Computed values

At the BEEF-vdW level, Fe<sub>3</sub>N<sub>2</sub> (I4/mmm, tetragonal) (+1.5% uniaxial strain along [100]) (remark: not the ground state) shows a density of states N(E) averaged over approximately E<sub>F</sub> ± 0.4 eV of 1.096 states/eV per atom, a maximum local spin moment of 2.548 Bohr magnetons, an elastic strain energy of 1.098 meV/atom and a uniaxial stress (+ tensile, − compressive) of 2.933 GPa. At the DFT-r2SCAN level, Zn<sub>3</sub>WN<sub>4</sub> (I-42m, tetragonal) (-3% biaxial strain in the (100) plane, other dimensions held) shows a calculated minimum direct energy gap of 2.649 eV. According to HSE12, Al4NPAs2 (Pm) (on the lattice of Ga4NPAs2) has a calculated band gap E<sub>g</sub> of 0.7 eV. At the PET-OMAD-S (machine-learned potential) level, CaZn2As2 (P-3m1) (-2% biaxial strain in the (0001) plane) shows an atomic volume of 20 Å³/atom. When unstrained CaZn2As2 (P-3m1) is measured, the volume is 21.03 Å³/atom (diffraction). According to TM, Heusler MgNi<sub>2</sub>Sb has a density of states N(E) averaged over approximately E<sub>F</sub> ± 0.2 eV of 0.399 states/eV per atom and a mean carrier speed at the Fermi energy of 6.496 10⁵ m/s. At the HSE06+D3(BJ) level, Sb₂SSeTe (No. 11) ((010) plane strained biaxially by +3%, remaining dimensions unchanged) shows a calculated band gap E<sub>g</sub> of 0.4 eV. At the TASK level, Au3VSe4 (P-43m) (+0.75% biaxial strain in the (110) plane) shows a calculated band gap E<sub>g</sub> of 0.7 eV. According to PET-OMat-S (machine-learned potential), ZnNbCu<sub>4</sub> (F-43m, cubic) (on the lattice of MgNbCu4) has a frequency of the lowest Γ-point optical mode (negative values denote imaginary frequencies) of 68.30 cm^-1. According to vdW-DF3-opt1, Sr<sub>2</sub>PtH<sub>4</sub> (I4/mmm, tetragonal) has a CBM effective mass of 0.39 m₀. At the optB86b-vdW+SOC level, CoPd<sub>5</sub> (Cmmm, orthorhombic) shows a magnetic moment of 0.6 μB/atom. According to DFT-PBEsol, Ti5WAu2 (P-4m2) has a frequency of the lowest Γ-point optical mode (negative values denote imaginary frequencies) of 92.74 cm^-1, a ρ<sub>ph</sub>(300 K) in the ab plane of 39.44 uOhm cm, a c-axis ρ<sub>e</sub>-ph at 300 K of 82.54 uOhm cm, an e-ph coupling constant of 0.496 and an electronic mean free path at T = 300 K of 4.134 nm. According to DFT-PBEsol, GaPO<sub>4</sub> (I-4, tetragonal) has an atomic volume of 15 Å³/atom. In experiments on GaPO4 (P3121), the volume is 12.74 Å³/atom (293 K, diffraction).